Simulation summary

Q: What does HSE06@PBE give for monoclinic LuYSi2O7 (C2/m) ((100)-plane biaxial strain: -1%)?
A: The calculated smallest direct gap is 6.733 eV.

Q: What does r2SCAN give for monoclinic Cd4SeTe3 (Cm) ((100)-plane biaxial strain: -1.2%)?
A: The lattice constant a is 16.98 Å, the lattice constant b is 4.511 Å, the lattice constant c is 7.794 Å, the density is 5.708 g/cm³, the mean distance to the nearest neighbour is 2.742 Å and the shortest distance from Te to its first shell of neighbours is 2.794 Å.

Task: estimate the MACE-MPA-0 (machine-learned potential) result for rhombohedral Ga2CO (R-3m).
Answer: formation energy -0.2 eV per atom

Experiment gives Si (Fd-3m) a volume of 20.02 Å³/atom (300 K, diffraction).
Q: What does SCC-DFTB (tight binding) give for open-framework elemental silicon (Si24) (Cmcm)?
A: The volume is 22 Å³ per atom.

Q: What does LDA give for ZnGeSi2O7 (C2)?
A: The mean electron effective mass is 0.39 electron masses.

Task: estimate the SevenNet-0 (machine-learned potential) result for tetragonal Ir2ThSi2 (P4/nmm) ((001)-plane biaxial strain: -1.5%).
Answer: lowest optical phonon at the zone centre (negative if imaginary) 47.31 cm⁻¹

Q: What does vdW-DF-cx give for CdZnW2O8 (P2) (-2% biaxial strain in the (001) plane) (remark: doubtful)?
A: The hole mass (harmonic mean over directions) is 1.379 m_e.

Experimentally, BaTiO3 (Pm-3m) has a volume of 12.89 Å³/atom (diffraction).
Task: estimate the PBE+SOC result for cubic BaTiO3 (Pm-3m).
Answer: volume 13 Å³ per atom

Q: What does HSE06@PBE give for a sheet of GeS (+3% biaxial strain in its plane)?
A: The ionization potential is 5.7 eV.

Q: What does PBEsol give for tetragonal Al5CoW2 (P4/mmm) (uniaxial strain ε = +0.5% along [100])?
A: The lattice constant c is 8.172 Å, the density is 8.157 g/cm³, the mean distance to the nearest neighbour is 2.645 Å, the shortest distance from W to its first shell of neighbours is 2.645 Å, the longest distance from W to its first shell of neighbours is 2.846 Å and the mean transverse strain is -0.178 %.

Task: estimate the PBE+D3(BJ) result for rhombohedral SrBaO2 (R-3m).
Answer: formation energy -2.0 eV per atom

Q: What does HSE06@PBE give for monoclinic AlGa4InP6 (Cm)?
A: The calculated band gap is 2.1 eV.